Computed values

Q: What does B3LYP give for CaC2 (I4/mmm, tetragonal)?
A: The theoretical largest eigenvalue gap in the neighborhood of the Fermi level is 3.148 eV and the theoretical energy separation between the highest filled and lowest empty states is 3.148 eV.

Task: estimate the PBEsol+D3(BJ) result for Ga4TeSe2S (P3m1, trigonal).
Answer: theoretical largest eigenvalue gap in the neighborhood of the Fermi level 0.275 eV and theoretical energy separation between the highest filled and lowest empty states 0.275 eV

Task: estimate the PBE+D3(BJ) result for selenium-site arsenic in W2S3Se (Pmn21, orthorhombic) (1 in every 4 substituted).
Answer: theoretical largest eigenvalue gap in the neighborhood of the Fermi level 0.689 eV and theoretical energy separation between the highest filled and lowest empty states 0.000 eV

Task: estimate the HSE06@PBE result for sulfur-site tellurium (site 3 of 3) in Ga8Se5S3 (P3m1, trigonal) (1 in every 9 substituted).
Answer: theoretical largest eigenvalue gap in the neighborhood of the Fermi level 1.733 eV and theoretical energy separation between the highest filled and lowest empty states 1.733 eV

Q: What does HSE06@PBE give for a neutral tantalum-on-antimony antisite defect in TaSbO5 (C2/m, monoclinic) (supercell of 28 atoms)?
A: The theoretical largest eigenvalue gap in the neighborhood of the Fermi level is 3.892 eV and the theoretical energy separation between the highest filled and lowest empty states is 3.892 eV.

Q: What does DFT (PBEsol) give for nickel-site gallium in Na2NiO2 (C2/m, monoclinic) (1 in every 7 substituted) (remark: doubtful: it relaxed to a cell whose proportions differ from the given one's by over 8%)?
A: The theoretical largest eigenvalue gap in the neighborhood of the Fermi level is 0.471 eV and the theoretical energy separation between the highest filled and lowest empty states is 0.000 eV.

Q: What does SCAN give for B3Al2As5 (C2, monoclinic)?
A: The theoretical largest eigenvalue gap in the neighborhood of the Fermi level is 1.240 eV and the theoretical energy separation between the highest filled and lowest empty states is 1.240 eV.

Q: What does DFT-LDA give for zincblende SiGe?
A: The theoretical largest eigenvalue gap in the neighborhood of the Fermi level is 0.715 eV and the theoretical energy separation between the highest filled and lowest empty states is 0.715 eV.
In experiments on Si0.5Ge0.5 (alloy, amorphous), the optical gap is 1.43 eV (film, hydrogenated a-Si,Ge:H, about 50 at.% Ge, magnetron sputtered, Tauc plot).

Task: estimate the HSE06 hybrid DFT result for zinc-site copper (next to 1 S and 3 Se) in Cd2ZnSSe2 (Cm, monoclinic) (dopant: Cu, 16.7%).
Answer: theoretical largest eigenvalue gap in the neighborhood of the Fermi level 0.996 eV, net magnetic moment of the simulation cell (spin only) 1 μ_B and highest spin moment of any atom 0.389 μ_B

Q: What does HSE06@PBE give for GaAlPAs (P3m1, trigonal)?
A: The theoretical largest eigenvalue gap in the neighborhood of the Fermi level is 1.835 eV and the theoretical energy separation between the highest filled and lowest empty states is 1.835 eV.

Task: estimate the PBE0 result for a neutral Se vacancy (next to 4 Cd) in MgCd3Se2Te2 (Pm) (32-atom cell).
Answer: theoretical largest eigenvalue gap in the neighborhood of the Fermi level 2.756 eV and theoretical energy separation between the highest filled and lowest empty states 2.756 eV

Task: estimate the DFT (PBEsol) result for Al2InGaO6 (R3, rhombohedral).
Answer: theoretical largest eigenvalue gap in the neighborhood of the Fermi level 3.152 eV and theoretical energy separation between the highest filled and lowest empty states 3.152 eV

Q: What does DFT (PBE) give for RbC2N3 (Pbcm, orthorhombic)?
A: The theoretical largest eigenvalue gap in the neighborhood of the Fermi level is 4.891 eV and the theoretical energy separation between the highest filled and lowest empty states is 4.891 eV.

Q: What does HSE06 hybrid DFT give for carbon-site nitrogen (next to 4 Si) in TiSi2C3 (P63mc, hexagonal) (dopant: N, 16.7%) (remark: doubtful)?
A: The theoretical largest eigenvalue gap in the neighborhood of the Fermi level is 0.943 eV, the net magnetic moment of the simulation cell (spin only) is 0.059 μ_B and the highest spin moment of any atom is 0.182 μ_B.

Task: estimate the HSE06@PBE result for RbLuS2 (R-3m).
Answer: theoretical largest eigenvalue gap in the neighborhood of the Fermi level 3.339 eV and theoretical energy separation between the highest filled and lowest empty states 3.339 eV
In experiments on RbLuS2 (R-3m), the band gap is 4.0 eV (doped, band edge in photoluminescence excitation).

Q: What does rSCAN give for oxygen-site nitrogen (site 3 of 5) in Ba2SrTi3O9 (Amm2, orthorhombic) (dopant: N, 11.1%) (remark: doubtful)?
A: The theoretical largest eigenvalue gap in the neighborhood of the Fermi level is 0.764 eV.

Q: What does r2SCAN meta-GGA give for a neutral missing tungsten atom in K2WO4 (C2/m, monoclinic) (supercell of 28 atoms)?
A: The theoretical largest eigenvalue gap in the neighborhood of the Fermi level is 2.392 eV and the theoretical energy separation between the highest filled and lowest empty states is 2.392 eV.

Task: estimate the DFT (PBEsol) result for BiSbO4 (Cmmm, orthorhombic).
Answer: theoretical largest eigenvalue gap in the neighborhood of the Fermi level 0.852 eV and theoretical energy separation between the highest filled and lowest empty states 0.852 eV

Task: estimate the RPBE result for oxygen-site nitrogen (site 3 of 4) in LuScSi2O7 (C2, monoclinic) (1 in every 21 substituted).
Answer: theoretical largest eigenvalue gap in the neighborhood of the Fermi level 2.970 eV and theoretical energy separation between the highest filled and lowest empty states 0.931 eV

Task: estimate the DFT (PBE) result for GeSi3O8 (Cmmm).
Answer: theoretical largest eigenvalue gap in the neighborhood of the Fermi level 3.703 eV and theoretical energy separation between the highest filled and lowest empty states 3.703 eV

Q: What does LAK give for a neutral Cr-on-Au antisite in AuCrS2 (R-3m) (32-atom cell)?
A: The theoretical largest eigenvalue gap in the neighborhood of the Fermi level is 0.481 eV and the theoretical energy separation between the highest filled and lowest empty states is 0.481 eV.

Q: What does HSE03 give for bismuth-site zinc (4-fold site) in a sheet of Bi2OS2 (1 in every 8 substituted) (remark: doubtful: the run may have ended in a false, metastable or unconverged electronic or spin state)?
A: The theoretical largest eigenvalue gap in the neighborhood of the Fermi level is 0.904 eV, the theoretical energy separation between the highest filled and lowest empty states is 0.000 eV, the net magnetic moment of the simulation cell (spin only) is 0.393 μ_B and the highest spin moment of any atom is 0.002 μ_B.

Q: What does mBJ give for carbon-site nitrogen (4-fold site) in PbSi4C5 (I-4, tetragonal) (dopant: N, 20%)?
A: The theoretical largest eigenvalue gap in the neighborhood of the Fermi level is 2.870 eV and the theoretical energy separation between the highest filled and lowest empty states is 0.000 eV.

Q: What does WC give for tin-site indium in SnGeN2 (Ima2, orthorhombic) (1 in every 8 substituted)?
A: The theoretical largest eigenvalue gap in the neighborhood of the Fermi level is 0.370 eV and the theoretical energy separation between the highest filled and lowest empty states is 0.000 eV.

Q: What does r2SCAN meta-GGA give for tin-site indium in SnSi5C6 (P3m1, trigonal) (1 in every 4 substituted)?
A: The theoretical largest eigenvalue gap in the neighborhood of the Fermi level is 0.883 eV and the theoretical energy separation between the highest filled and lowest empty states is 0.000 eV.

Q: What does HSE06 hybrid DFT give for Ag2HfWS6 (R3, rhombohedral)?
A: The theoretical largest eigenvalue gap in the neighborhood of the Fermi level is 0.704 eV and the theoretical energy separation between the highest filled and lowest empty states is 0.704 eV.

Q: What does DFT (PBEsol) give for a neutral titanium-on-strontium antisite defect in SrTiO2Se (P4mm, tetragonal) (supercell of 30 atoms) (remark: doubtful: the moment doesn't fit the electron count, so bands are partly filled on this k-mesh)?
A: The theoretical largest eigenvalue gap in the neighborhood of the Fermi level is 1.075 eV and the theoretical energy separation between the highest filled and lowest empty states is 0.000 eV.

Q: What does DFT (PBEsol) give for zincblende SiSn?
A: The theoretical largest eigenvalue gap in the neighborhood of the Fermi level is 0.462 eV and the theoretical energy separation between the highest filled and lowest empty states is 0.462 eV.

Q: What does r2SCAN meta-GGA give for YGaAlN3 (Cm, monoclinic)?
A: The theoretical largest eigenvalue gap in the neighborhood of the Fermi level is 2.823 eV and the theoretical energy separation between the highest filled and lowest empty states is 2.823 eV.

Task: estimate the r2SCAN meta-GGA result for CdMg3O4 (Amm2, orthorhombic).
Answer: theoretical largest eigenvalue gap in the neighborhood of the Fermi level 2.252 eV and theoretical energy separation between the highest filled and lowest empty states 2.252 eV

Q: What does HSE06@PBE give for a sheet of Bi2InSbTe6?
A: The theoretical largest eigenvalue gap in the neighborhood of the Fermi level is 0.644 eV and the theoretical energy separation between the highest filled and lowest empty states is 0.644 eV.

Task: estimate the PBE+D3(BJ) result for Cd8Zn8SbSe11Te4 (Fmm2, orthorhombic).
Answer: theoretical largest eigenvalue gap in the neighborhood of the Fermi level 0.384 eV and theoretical energy separation between the highest filled and lowest empty states 0.000 eV